First-principles data

zinc-blende CdTe (No. 216), +3% (111) biaxial strain
functional: DFT-PBE
remark: without LO-TO splitting
highest optical phonon frequency at Γ: 128 cm^-1
experiment: unstrained CdTe (F-43m): highest zone-centre phonon = 141 cm⁻¹ (Raman scattering)

hexagonal close-packed Pb
functional: PBE+rVV10L
remark: without LO-TO splitting
highest optical phonon frequency at Γ: 72 cm^-1

hcp Cu (P63/mmc)
functional: DFT-PBE
remark: without LO-TO splitting
highest optical phonon frequency at Γ: 257 cm^-1

Zn₆SeS₂Te₃ (No. 157), +1.6% (0001) biaxial strain
functional: PET-OMat-S (machine-learned potential)
remark: without LO-TO splitting
highest optical phonon frequency at Γ: 275 cm^-1

ordered BeSe₀.₇₅S₀.₂₅ (No. 215)
functional: DFT-PBE
remark: without LO-TO splitting
highest optical phonon frequency at Γ: 613 cm^-1

ordered Si₀.₅Ge₀.₅ (No. 166), -0.5% (0001) biaxial strain
functional: PET-MAD-S 1.6 (machine-learned potential)
remark: without LO-TO splitting
highest optical phonon frequency at Γ: 469 cm^-1
experiment: Si0.5Ge0.5 (diamond-type random alloy, Fd-3m): highest zone-centre phonon = 490 cm⁻¹ (film, 300 K, Raman scattering)

In₂O₂Te (No. 139)
functional: DFT-PBEsol
remark: without LO-TO splitting
highest optical phonon frequency at Γ: 538 cm^-1

InSc₄YN₆ (No. 99)
functional: MACE-MPA-0 (machine-learned potential)
remark: without LO-TO splitting
highest optical phonon frequency at Γ: 601 cm^-1